Simulation summary

formula	symmetry	system	experiment	method	remark	calculated direct band gap [eV]
ordered Sn0.2Si0.8C	P3m1, No. 156	-	-	SCAN	-	2.771
RbScTi2O6	I-42m, No. 121	-	-	GLLB-SC	-	3.901
w-boron nitride	-	-3% biaxial strain in the (10-10) plane	BN (hexagonal (h-BN), P63/mmc): smallest direct gap 6.4 eV (film, 300 K, photocurrent spectroscopy)	HSE06@PBE	-	9.487
cubic strontium titanium oxide	Pm-3m, No. 221	-	smallest direct gap 3.75 eV (cubic perovskite, Γ-Γ)	HSE06	-	3.611
ordered Mg0.25Zn0.75Se	Cm, No. 8	-	-	PBE	-	1.389
ordered Mg0.25Zn0.75O	Cm, No. 8	-	Mg0.25Zn0.75O (alloy, P63mc): band gap 3.83 eV (film, optical absorption)	mBJ	-	3.124
ordered Cd0.5Zn0.5Cl2	-	isolated sheet, +1% biaxial strain in its plane	-	HSE06	-	5.447
SnSc2Se4	I-4m2, No. 119	-	-	r2SCAN	doubtful: the gap is so narrow that the bands may be crossed or inverted	1.141
NaNbS3	R3c	-	-	PBEsol	-	0.808
ordered AlAs0.5Sb0.5	R3m, No. 160	-	-	GW (G0W0@PBE)	doubtful: the k-mesh, or the interpolation on it, may be too coarse	1.153
Pb2ZrSnO6	P4/mmm, No. 123	at 16 GPa	-	PBEsol	-	2.409
AlBN2	P-4m2, No. 115	+1.2% shear strain between [100] and [001]	-	HSE06	-	4.397
defect chalcopyrite cadmium selenogallate	-	+1.5% biaxial strain in the (110) plane, other dimensions held	unstrained CdGa2Se4 (I-4): smallest direct gap 2.5 eV (photoconductivity)	PBE	-	1.242
β-Ge3N4	P63/m	started as P63/m	-	HSE06@PBE	-	3.629
Ta2O5 (tantalum(V) oxide)	Pmm2, No. 25	-	Ta2O5 (Amm2): band gap 4.0 eV (powder, diffuse reflectance)	HSE06@PBE	-	4.467
ordered PbHf0.5Zr0.5O3	P4/mmm, No. 123	-	-	HSE06	-	3.508